Simulation summary

Q: What does RPBE give for rocksalt rubidium fluoride?
A: The isotropic shear modulus is 10.9 GPa, the isotropic Young's modulus is 27.5 GPa, the isotropic Poisson's ratio is 0.258, the elastic constant C11 is 34.6 GPa, the elastic constant C12 is 11.1 GPa and the elastic constant C13 is 11.1 GPa.
Measurements on it find a shear modulus of 12.84 GPa (NaCl structure, polycrystal, 298 K, Voigt-Reuss-Hill average of single-crystal constants, from single-crystal elastic constants), a Young's modulus of 33.35 GPa (NaCl structure, polycrystal, 298 K, Voigt-Reuss-Hill average of single-crystal constants, from single-crystal elastic constants), a Poisson's ratio of 0.276 (298.15 K), a C11 of 55.2 GPa (NaCl type, single crystal, 298 K) and a C12 of 14 GPa (295 K).

Task: estimate the HSEsol result for α-aluminum oxide (R-3c).
Answer: volume 8.3 Å³/atom
In the lab, it shows a volume of 8.47 Å³/atom (diffraction).

Task: estimate the PET-OMATPES (a learned potential that was trained on r2SCAN), at its own relaxed structure and not DFT's result for CoCO3 (R-3c).
Answer: volume 9.3 Å³/atom
Measurements on CoCO3 (R-3c) find a volume of 9.39 Å³/atom (diffraction).

Task: estimate the r2SCAN+rVV10 result for cubic Ir2Nd (Fd-3m).
Answer: lattice constant a 7.620 Å
When it is measured, a = 7.605 Å (C15 Cu2Mg type).

Task: estimate the HSE06+D3 result for AgAuTe4 (P2/c).
Answer: isotropic shear modulus 26.3 GPa, isotropic Young's modulus 66.1 GPa, isotropic Poisson's ratio 0.258, elastic constant C11 76.3 GPa, elastic constant C12 36.9 GPa and elastic constant C13 27.9 GPa

Q: What does r2SCAN+rVV10 give for CsCl-type AuY?
A: The lattice constant a is 3.568 Å.
Measurements on it find a = 3.559 Å (CsCl type, 298 K).

Task: estimate the OFR2 result for MoPt2-type Pt2V.
Answer: magnetic moment 0.00 μB/atom

Q: What does DFT (LDA) give for scheelite-type barium tungstate (remark: without LO-TO splitting)?
A: The highest zone-center phonon is 932 cm-1.
When BaWO4 (I41/a) is measured, the highest zone-centre phonon is 926 cm⁻¹ (scheelite, single crystal, 300 K, Raman scattering).

Task: estimate the MACE-MPA-0 (a learned potential that was trained on PBE), at its own relaxed structure and not DFT's result for tetragonal cesium superoxide (I4/mmm).
Answer: formation energy -0.81 eV/atom
When CsO2 (I4/mmm) is measured, the formation enthalpy is -286.2 kJ/mol (single crystal, 298 K).

Task: estimate the revPBE result for α-beryllium chloride (remark: it relaxed far from the starting structure).
Answer: formation energy -1.43 eV/atom
Experiment gives it a formation enthalpy of -490 kJ/mol (powder, 298 K, reaction calorimetry).

Task: estimate the BEEF-vdW result for monoclinic CuIn3K2Se6 (C2/c).
Answer: volume 31.2 Å³/atom
As measured, CuIn3K2Se6 (C2/c) has a volume of 28.88 Å³/atom (293 K, diffraction).

Task: estimate the HSEsol result for spinel iron chromium sulfide.
Answer: computed band gap 1.59 eV

Q: What does revPBE+D3 give for CoSb3 (Im-3)?
A: The volume is 22.4 Å³/atom.
In experiments on it, the volume is 23.05 Å³/atom (diffraction).

Task: estimate the BLYP result for cubic aluminium phosphide.
Answer: isotropic shear modulus 49.8 GPa, isotropic Young's modulus 122 GPa, isotropic Poisson's ratio 0.229, elastic constant C11 122 GPa, elastic constant C12 51.8 GPa and elastic constant C13 51.8 GPa

Task: estimate the DFT-r2SCAN result for Pb2V2O5(SeO3)2 (P-1).
Answer: lattice constant a 6.860 Å, lattice constant c 9.868 Å, cell angle α 96.61 degrees, cell angle β 93.51 degrees and cell angle γ 95.53 degrees

Task: estimate the HSE06+D3 result for tetragonal potassium periodate (I4_1/a).
Answer: formation energy -0.70 eV/atom
When it is measured, the formation enthalpy is -467.2 kJ/mol (298 K).

Task: estimate the r2SCAN+D4 result for orthorhombic Cs3Cu2I5 (Pnma).
Answer: lattice constant a 10.202 Å, lattice constant b 11.665 Å and lattice constant c 14.299 Å
When it is measured, a = 10.147, b = 11.675, c = 14.386 Å (diffraction, on the paper's own axes).

Task: estimate the r2SCAN, corrected for spin-orbit coupling result for TlSe-type thallium indium ditelluride.
Answer: computed least direct gap 0.85 eV

Q: What does HSE06 with spin-orbit coupling give for LaVO4 (P21/c) (on the r2SCAN structure)?
A: The computed band gap is 5.15 eV.
In the lab, it shows a band gap of 3.4 eV (monoclinic monazite, powder, 300 K, diffuse reflectance).

Task: estimate the r2SCAN+D3 result for scheelite-type barium molybdate (I4_1/a) (remark: of the electrons alone, at long wavelengths).
Answer: refractive index 1.85 and birefringence 0.00576

Task: estimate the BLYP result for hausmannite (trimanganese tetraoxide).
Answer: lattice constant a 5.796 Å and lattice constant c 9.785 Å
Experiment gives it a = 8.14 Å (α, hausmannite, tetragonal, large F-centred cell, approximate, X-ray diffraction).

Q: What does r2SCAN+D4 give for monoclinic neodymium orthophosphate (P2_1/c)?
A: The lattice constant a is 6.397 Å, the lattice constant b is 6.963 Å, the lattice constant c is 8.134 Å and the cell angle β is 126.30 degrees.
Experimentally, NdPO4 (P21/c) has b = 6.956 Å (powder X-ray diffraction, on the paper's own axes).

Q: What does DFT-r2SCAN give for hexagonal Mn3Sn (P6_3/mmc)?
A: The volume is 16.8 Å³/atom.
Experiment gives it a volume of 15.77 Å³/atom (diffraction).

Task: estimate the DFT-HSE06 result for cubic antimony(III) oxide.
Answer: volume 19.0 Å³/atom
Experiment gives it a volume of 17.34 Å³/atom (diffraction).